DFT results

When trigonal Sc2Ge2O5 (P-3m1, No. 164) is calculated with LDA, the theoretical direct gap E_g,dir is 1.012 eV.
When Lu2Si2O7 (C2/m) is calculated with GGA-PBE, the theoretical direct gap E_g,dir is 4.773 eV. In experiments on it, the optical gap is 7.15 eV (10 K, exciton peak in synchrotron VUV luminescence excitation).
When rhombohedral BiScO3 (R3c, No. 161) is calculated with PW91, the theoretical direct gap E_g,dir is 3.203 eV.
We ran HSE06@PBE on wurtzite ZnS and found that its theoretical direct gap E_g,dir is 3.485 eV. When it is measured, the band gap is 3.91 eV (2H, 2 K, gap at Gamma).
We ran LDA on trigonal MoSeTe (P-3m1, No. 164) and found that its theoretical direct gap E_g,dir is 1.225 eV.
When orthorhombic AlH3 (Pnnm, No. 58) (+2% uniaxial strain along [100], other dimensions held) is calculated with RPBE, the theoretical direct gap E_g,dir is 3.400 eV. As measured, unstrained AlH3 (R-3c) has an optical gap of 3.72 eV (powder, UV-vis diffuse reflectance absorption edge).
When monoclinic ordered Sn0.75Si0.25O2 (P2/m, No. 10) (at 5 GPa) is calculated with HSE06@PBE, the theoretical direct gap E_g,dir is 3.569 eV.
We ran GW (G₀W₀@PBE) on berndtite (SnS2) (P-3m1, No. 164) (-1% uniaxial strain along [1-100]) and found that its theoretical direct gap E_g,dir is 2.691 eV. Experiment gives unstrained SnS2 (P-3m1) a smallest direct gap of 2.88 eV (optical measurement).
We ran GGA-PBEsol on high-temperature tetragonal NbPO5 (started as P4/n) and found that its theoretical direct gap E_g,dir is 3.586 eV.
We ran HSE on ST12 Ge and found that its theoretical direct gap E_g,dir is 1.006 eV.
When tetragonal CuAlS2 (I-42d, No. 122) (on the lattice of CuAlSe2) is calculated with GLLB-SC, the theoretical direct gap E_g,dir is 2.869 eV. In the lab, unstrained CuAlS2 (chalcopyrite, I-42d) shows a band gap of 3.49 eV (direct).
When monoclinic HfPtS2Se2 (Pm, No. 6) (+4.5% shear strain between [010] and [100]) is calculated with GGA-PBEsol, the theoretical direct gap E_g,dir is 0.634 eV.
When cubic Na3As (Fm-3m, No. 225) (-1% uniaxial strain along [110]) is calculated with HSE06@PBE, the theoretical direct gap E_g,dir is 0.857 eV.
We ran r2SCANh on tetragonal Na3PaF8 (I4/mmm, No. 139) (+1.2% uniaxial strain along [001]) and found that its theoretical direct gap E_g,dir is 6.075 eV.
When rhombohedral InSbSTe2 (R3m, No. 160) is calculated with HSE06@PBE (remark: doubtful: the step to a band edge, which was taken from another method's bands, may not hold here), the theoretical direct gap E_g,dir is 0.602 eV.
We ran PW91 on tetragonal HfSi5N8 (I-4, No. 82) (+1.6% uniaxial strain along [001]) and found that its theoretical direct gap E_g,dir is 3.481 eV.
We ran GW (G₀W₀@LDA) on zinc-blende InP (F-43m, No. 216) and found that its theoretical direct gap E_g,dir is 1.274 eV. In experiments on it, the band gap is 1.35 eV (sphalerite, at Γ).
We ran LDA on orthorhombic ordered Sn0.5Ge0.25Si0.25O2 (Cmm2, No. 35) and found that its theoretical direct gap E_g,dir is 1.434 eV.
We ran HSE06@PBE on trigonal ordered GaSe0.625S0.375 (P3m1, No. 156) (+1% biaxial strain in the (0001) plane) and found that its theoretical direct gap E_g,dir is 1.657 eV.
We ran GFN1-xTB (tight binding) on TiO2-II (Pbcn) (-2% uniaxial strain along [010]) and found that its theoretical direct gap E_g,dir is 2.001 eV. Measurements on unstrained TiO2 (anatase, I41/amd) find a smallest direct gap of 3.5 eV.
We ran B3PW91 on orthorhombic ordered PbS0.5Se0.5 (Pmmn, No. 59) (on the lattice of Sn2SSe) and found that its theoretical direct gap E_g,dir is 1.154 eV. Measurements on unstrained PbS0.5Se0.5 (alloy, Fm-3m) find a band gap of 0.33 eV (300 K).
We ran GW (G₀W₀@PBE) on orthorhombic SiZrO4 (Cmmm, No. 65) and found that its theoretical direct gap E_g,dir is 3.176 eV.
We ran B3LYP on rock-salt ScN (Fm-3m, No. 225) (+3% biaxial strain in the (001) plane, other dimensions held) and found that its theoretical direct gap E_g,dir is 2.475 eV. In experiments on unstrained ScN (rock-salt, Fm-3m), the smallest direct gap is 2.1 eV.
When orthorhombic ordered W0.75Mo0.25Se2 (Pmm2, No. 25) (-0.8% uniaxial strain along [100]) is calculated with HSE06@PBE, the theoretical direct gap E_g,dir is 1.521 eV.
When trigonal Se (P3_221, No. 154) (+1.6% biaxial strain in the (10-10) plane, other dimensions held) is calculated with vdW-DF-cx, the theoretical direct gap E_g,dir is 0.290 eV. When unstrained Se (P3221) is measured, the smallest direct gap is 1.95 eV (at an unstated temperature).
When monoclinic ordered Ge0.3Si0.7 (Cm, No. 8) (-1% biaxial strain in the (100) plane) is calculated with LDA, the theoretical direct gap E_g,dir is 0.760 eV.
When monoclinic GeSi2N4 (P2_1/m, No. 11) (-1.5% biaxial strain in the (001) plane) is calculated with HSE06@PBE, the theoretical direct gap E_g,dir is 5.445 eV.
When trigonal ordered In0.5Sc0.5N (P3m1, No. 156) is calculated with HSE, the theoretical direct gap E_g,dir is 1.712 eV.
When CuAlTi2O6 (R3) (-1% uniaxial strain along [1-100]) is calculated with r²SCAN, the theoretical direct gap E_g,dir is 1.112 eV.
When cubic Na2S is calculated with GLLB-SC, the theoretical direct gap E_g,dir is 5.602 eV.
When monoclinic YTaO4 (P2_1, No. 4) (+2% biaxial strain in the (001) plane, other dimensions held) is calculated with r²SCAN, the theoretical direct gap E_g,dir is 3.726 eV. In the lab, unstrained YTaO4 (C2/c) shows a band gap of 5.0 eV (transmittance).
When CsLaCl4 (R-3m) (at 6 GPa) is calculated with GGA-PBEsol, the theoretical direct gap E_g,dir is 4.584 eV.